monoclinic magnesium thiocyanate (C2/m)
functional: LDA
cell volume per atom: 15 Å³ per atom

cubic Cu9Al16 (Fm-3m)
functional: r²SCAN
cell volume per atom: 15 Å³ per atom

LuCoIn5 (P4/mmm)
functional: r²SCAN
cell volume per atom: 21 Å³ per atom

rhombohedral calcium hexafluorotitanate (R-3)
functional: r²SCAN+rVV10
cell volume per atom: 14 Å³ per atom
observed: CaTiF6 (R-3m): volume 16.99 Å³/atom (diffraction)

tetragonal Cs5CuI4 (P4/m)
functional: r²SCAN+rVV10
cell volume per atom: 45 Å³ per atom

KBrO3 (R3m)
functional: r²SCAN
cell volume per atom: 17 Å³ per atom
observed: volume 16.95 Å³/atom (diffraction)

RbCdF3 (Cmmm)
functional: r²SCAN
cell volume per atom: 17 Å³ per atom

orthorhombic SrBiO2I (Cmcm)
functional: r²SCAN
cell volume per atom: 23 Å³ per atom
observed: volume 22.80 Å³/atom (diffraction)

trigonal lithium strontium orthosilicate (P3121)
functional: BEEF-vdW
cell volume per atom: 12 Å³ per atom

BiBrCl2 (C2/m)
functional: r²SCAN+D4
cell volume per atom: 32 Å³ per atom

cubic HgAl2O4 (Fd-3m)
functional: HSE06
cell volume per atom: 11 Å³ per atom

monoclinic ZrTiS4 (P2/m)
functional: r²SCAN+rVV10
cell volume per atom: 21 Å³ per atom

CrFe2Pt (P4/mmm)
functional: r²SCAN
cell volume per atom: 13 Å³ per atom

MgF (P4/nmm)
functional: r²SCAN
cell volume per atom: 14 Å³ per atom

Mg3Nb6O11 (P-3m1)
functional: r²SCAN
cell volume per atom: 12 Å³ per atom
observed: volume 11.80 Å³/atom (diffraction)

tetragonal Nb5Mo2Re (P4/mmm)
functional: PBE
cell volume per atom: 17 Å³ per atom